formula & space group & case & theory & remark & result & expt. \\
\hline
Ti$_{5}$S$_{8}$ & C2/m, no. 12 & -1.2% biaxial strain in the (001) plane & PBE & - & electronic density of states near the Fermi level (within about 0.4 eV) 0.559 states/eV per atom; energy relative to the unstrained structure 2.285 meV per atom; mean in-plane stress σ$_{∥}$ (positive = tensile) -1.857 GPa & - \\
Ga$_{3}$Mn$_{2}$Dy$_{3}$ & Cmcm, no. 63 & - & PBE & - & formation enthalpy -0.39 eV/atom & - \\
Al$_{2}$Ni & Immm, no. 71 & -2.4% biaxial strain in the (001) plane & RPBE & - & mean atomic volume 13.6 Å³/atom & - \\
CrMo$_{6}$WN$_{8}$ & Pm, no. 6 & - & r2SCAN & doubtful: it includes the strain energy of another functional's geometry & formation enthalpy -0.46 eV/atom & - \\
VWSi$_{2}$ & Pmm2, no. 25 & +3.6% biaxial strain in the (010) plane & PBE & - & electronic density of states near the Fermi level (within about 0.2 eV) 0.626 states/eV per atom; ⟨v$_{F}$⟩ 3.445 10⁵ m/s; energy relative to the unstrained structure 15.43 meV per atom; mean in-plane stress σ$_{∥}$ (positive = tensile) 5.160 GPa & - \\
Cu$_{6}$Na$_{3}$K$_{3}$As$_{4}$ & Cm, no. 8 & -1.5% biaxial strain in the (001) plane & PBEsol & - & distance from sodium to the furthest atom in its first coordination sphere 3.839 Å; (001) out-of-plane strain 1.880 % & - \\
BSbO4 & P3121 & - & PBE & doubtful & hole conductivity effective mass (directional harmonic mean) 3.076 m0 & - \\
Sn$_{2}$GeS$_{3}$ & P$\bar{3}$m1, no. 164 & - & PBE & - & formation enthalpy -0.35 eV/atom & - \\
silicon dioxide (SiO$_{2}$) & P2$_{1}$2$_{1}$2$_{1}$, no. 19 & -0.75% biaxial strain in the (100) plane & PBE & - & mean atomic volume 15.0 Å³/atom & unstrained SiO2 (P212121): volume = 15.57 Å³/atom (diffraction) \\
IrCoAl2 & P4/mmm & +2.4% uniaxial strain along [001] & PBEsol & - & lattice parameter a 2.900 Å; c-axis length 5.935 Å; mass density 10.15 g/cm^3; mean NN distance 2.506 Å; distance from cobalt to the closest atom in its first coordination shell 2.479 Å; distance from cobalt to the furthest atom in its first coordination sphere 2.479 Å & - \\
LAO (LaAlO$_{3}$) & P3m1, no. 156 & - & PBE & - & mean atomic volume 13.8 Å³/atom & LaAlO3 (Pm-3m): volume = 11.11 Å³/atom (diffraction) \\
Sr2TiSnO6 & Fm-3m & -2% biaxial strain in the (001) plane & SevenNet-l3i5 (machine-learned potential) & - & mean atomic volume 12.7 Å³/atom & - \\
indium(III) antimonide (InSb) & Cmcm, no. 63 & - & PBE & - & bulk elastic modulus 36 GPa & InSb (zincblende, F-43m): bulk modulus = 45.6 GPa (ultrasonic) \\
Pb$_{2}$W & P6$_{2}$22, no. 180 & - & LDA & - & electronic density of states near the Fermi level (within about 0.2 eV) 0.717 states/eV per atom & - \\
NbSeTe & P$\bar{6}$m2, no. 187 & P-6m2 order with 35% unlike pairs & PET-OMat-S (machine-learned potential) & doubtful: it includes the strain energy of another functional's geometry & energy per atom referenced to the P$\bar{6}$m2-ordered phase with 30% unlike pairs -9.357 meV per atom & - \\
CrNa$_{3}$O$_{3}$ & P2$_{1}$3, no. 198 & - & r2SCAN & - & magnetization M 0.43 Bohr magnetons per atom & - \\
ordered Sn$_{0.5}$Ge$_{0.5}$O$_{2}$ & Cmmm, no. 65 & +0.75% shear strain between [010] and [001] & rigid-ion Morse (force field) & without LO-TO splitting & top zone-centre optical mode 917 cm-1 & - \\
Zr$_{2}$CaSrO$_{6}$ & Imm2, no. 44 & at 10 GPa & PBE & - & mean atomic volume 13.1 Å³/atom & - \\
PbSnSSe & - & 2D sheet, +1.5% biaxial strain in its plane & PBE & doubtful & IP 3.95 eV & - \\
GaCsOS & Pmm2, no. 25 & - & MACE-MPA-0 (machine-learned potential) & - & formation enthalpy -1.15 eV/atom & - \\
LuCsS$_{2}$ & R$\bar{3}$m, no. 166 & - & PBE+D3 & - & mean atomic volume 27.6 Å³/atom & - \\
Sn$_{2}$GeSi$_{3}$N$_{8}$ & Pm, no. 6 & - & revPBE+D3(BJ) & doubtful & hole conductivity effective mass (directional harmonic mean) 1.537 m0 & - \\
Sn3GePb3 & Cm & - & LDA & - & electronic density of states near the Fermi level (within about 0.4 eV) 0.138 states/eV per atom & - \\
hcp Au & P63/mmc & +0.8% biaxial strain in the (11-20) plane & PBEsol+SOC & - & ⟨v$_{F}$⟩ 11.38 10⁵ m/s & - \\